First-principles data

formula; space group; case; theory; result; experiment
FSiY; No. 63; -; r²SCAN; "elastic shear modulus 61 GPa; Young's modulus 153 GPa"; -
ZnFe2O4; R3m; -; PBE; magnetic moment per atom 0.00 Bohr magnetons per atom; -
tetragonal double perovskite Ba2O6TaY; -; -; HSE06; computed bandgap 5.08 eV; Ba2O6TaY (Fm-3m): band gap = 4.6 eV (powder, diffuse reflectance)
ordered AgSn0.5Si0.5Se2; No. 23; -; r2SCAN+rVV10; volume per atom 24.1 A^3/atom; -
Mn3Rb2S4; No. 69; -; r²SCAN; magnetic moment per atom 0.00 Bohr magnetons per atom; -
CrKO2; No. 194; -; PBE; computed minimum direct energy gap 1.98 eV; -
CuLiO2; No. 12; -; the RPA on formation and cohesion (on PBE's orbitals); "RPA formation energy -1.20 eV per atom; RPA cohesive energy 3.59 eV per atom"; -
Rb2KGdCl6; Fm-3m; -; r²SCAN; magnetic moment per atom 0.70 Bohr magnetons per atom; -
KPt2; No. 227; -; PBE; computed bandgap 0.00 eV; -
Ti2Be4B2C3; R-3m; -; r2SCAN+rVV10; heat of formation -0.61 eV per atom; -
B2Rh2Sr; No. 139; -; PBE; magnetic moment per atom 0.00 Bohr magnetons per atom; -
Ni2FeSbO6; R3; -; r2SCAN+U; computed minimum direct energy gap 2.61 eV; -
Co2O6PtSr; No. 12; non-spin-polarized; r2SCAN+U; volume per atom 12.7 A^3/atom; -
Ba14GeMn15O35; No. 196; -; r2SCAN+U; "ρ 5.15 g/cm^3; energy above the lowest-energy combination of other phases 99 meV per atom"; -
Co2O4Ru; No. 74; -; r²SCAN; volume per atom 10.0 A^3/atom; -
TiCoBe2Ge; I4/mmm; -; r²SCAN; "elastic shear modulus 96 GPa; Young's modulus 237 GPa"; -